* KMgScH₆ (potassium magnesium scandium hydride) [P6̄m2]: GGA-PBEsol formation energy -0.19 eV per atom
* Sc₂CaHfO₆ (scandium calcium hafnium oxide) [R3̄], at 3 GPa: GGA-PBEsol (remark: doubtful) hole mass (harmonic mean over directions) 3.243 m_e
* HfZr₂SiO₈ [Pmm2]: SevenNet-0 (machine-learned potential) lowest optical phonon at the zone centre (negative if imaginary) -255.3 cm⁻¹
* AlBNP [P3m1], under biaxial strain of -1% in the (0001) plane: DFT-LDA (remark: without LO-TO splitting) highest zone-center phonon frequency 877 cm⁻¹
* K₃ClBr₂ [P3m1], P3m1 configuration, 31% heteroatomic pairs: GGA-PBEsol formation energy -1.86 eV per atom
* W-Mo compound WMo₅ [P2/m]: WC density of states within about 0.2 eV of the Fermi level 0.587 states/eV per atom
* HfZrTaO₆ (hafnium zirconium tantalum oxide) [P3̄m1], P3̄m1 configuration, 33% heteroatomic pairs: GGA-PBE formation energy -3.04 eV per atom
* Nb-W compound NbW [Cmmm], at 12 GPa: GGA-PBE volume 16.2 Å³ per atom
* Cu2ZnSnS4 [I-4], +1.6% uniaxial strain along [001]: PET-MAD-S 1.6 (machine-learned potential) volume 19.9 Å³ per atom [lab value: unstrained Cu2ZnSnS4 (I-4): volume 20.02 Å³/atom (293 K, diffraction)]
* Cu₂InGaO₄ (copper indium gallium oxide) [P2/m], -1% uniaxial strain parallel to [100]: B3LYP theoretical band gap 2.61 eV
* PdNi2 [Immm], +1.5% uniaxial strain along [001]: GGA-PBE volume 12.5 Å³ per atom
* Y₂NiCoO₆ (yttrium nickel cobalt oxide) [P6̄m2]: r²SCAN (remark: not the ground state) net magnetic moment 0.27 μB per atom
* In₃GaAl₂N₆ (indium gallium aluminum nitride) [P3m1], P3m1 configuration, 12% heteroatomic pairs: PET-OMat-S (machine-learned potential) bulk modulus 144 GPa
* YAlO₃ (yttrium aluminum oxide) [Cc]: BLYP formation energy -3.48 eV per atom [lab value: YAlO3 (perovskite, Pnma): formation enthalpy -1813.4 kJ/mol (298 K)]
* ZrNCl, 2D slab, -1.2% in-plane biaxial strain: WC energy relative to the unstrained cell 4.113 meV/atom, mean in-plane stress, positive in tension -2.270 N/m
* Ba₅V₃Cr₂O₁₅ (barium vanadium chromium oxide) [Cm]: PBE+U volume 13.5 Å³ per atom